First-principles data

[DFT (PBEsol)] BaPbTi2O6 in Fm-3m, at 16 GPa: unit-cell edge length a = 7.709 Å, calculated density = 7.775 g/cc, average nearest-neighbor distance ⟨dNN⟩ = 2.087 Å, minimum first-shell coordination distance d_min of O = 1.927 Å, maximum distance from O to its first-shell neighbors = 1.927 Å, change in cell volume = -7.067 %
[DFT (PBEsol)] Hg3K2Ge2S8 in #5, -1.5% uniaxial strain along [100]: unit-cell edge length a = 9.472 Å, unit-cell parameter b = 8.450 Å, c lattice constant = 9.686 Å, calculated density = 4.648 g/cc, average nearest-neighbor distance ⟨dNN⟩ = 2.383 Å, minimum first-shell coordination distance d_min of S = 2.185 Å [measured: Hg3K2Ge2S8 (C2): a = 9.595, b = 8.361, c = 9.664 Å (single crystal, 293 K, single-crystal X-ray diffraction, on the paper's own axes); unstrained Hg3K2Ge2S8 (α, orthorhombic, Aea2): density 4.674 g/cm³ (X-ray density)]
[r2SCAN+D3(BJ)] alpha-AgF2 in Pbca, +2% biaxial strain in the (001) plane: unit-cell edge length a = 5.309 Å, unit-cell parameter b = 5.758 Å, c lattice constant = 5.420 Å, calculated density = 5.847 g/cc, average nearest-neighbor distance ⟨dNN⟩ = 2.089 Å, minimum first-shell coordination distance d_min of Ag = 2.089 Å [measured: AgF2 (orthorhombic Pbca): a = 5.568, b = 5.831, c = 5.101 Å (single crystal, single-crystal X-ray diffraction, on the paper's own axes); unstrained AgF2 (Pbca): density 5.942 g/cm³ (293 K)]
[PBE+D3(BJ)] MoTiS2Se2 in #156, -0.5% uniaxial strain along [1-100]: unit-cell edge length a = 3.274 Å, c lattice constant = 12.19 Å, calculated density = 5.349 g/cc, average nearest-neighbor distance ⟨dNN⟩ = 2.448 Å, minimum first-shell coordination distance d_min of S = 2.391 Å, maximum distance from S to its first-shell neighbors = 2.417 Å
[PBE+U] Pt6Gd2Sr4O13 in #69: unit-cell edge length a = 7.753 Å, unit-cell parameter b = 7.804 Å, c lattice constant = 26.63 Å
[r2SCAN meta-GGA] beta-Ag2Te in #14, +0.8% biaxial strain in the (010) plane: unit-cell edge length a = 8.059 Å, unit-cell parameter b = 4.459 Å, c lattice constant = 9.125 Å, calculated density = 8.189 g/cc, average nearest-neighbor distance ⟨dNN⟩ = 2.882 Å, minimum first-shell coordination distance d_min of Te = 2.886 Å [measured: Ag2Te (monoclinic beta phase, P21/c): a = 8.162, b = 4.467, c = 8.973 Å (P21/c setting, on the paper's own axes); unstrained Ag2Te (hessite, P21/c): density 8.5 g/cm³]
[DFT (PBEsol)] Ba2Si3Ge in #44: unit-cell edge length a = 4.560 Å, unit-cell parameter b = 4.715 Å, c lattice constant = 14.20 Å, calculated density = 4.693 g/cc, average nearest-neighbor distance ⟨dNN⟩ = 2.682 Å, minimum first-shell coordination distance d_min of Si = 2.335 Å
[rVV10] PbGeSe3 in #156, +3% biaxial strain in the (0001) plane: unit-cell edge length a = 4.122 Å, c lattice constant = 9.124 Å, calculated density = 6.392 g/cc, average nearest-neighbor distance ⟨dNN⟩ = 2.837 Å, minimum first-shell coordination distance d_min of Se = 2.742 Å, maximum distance from Se to its first-shell neighbors = 2.912 Å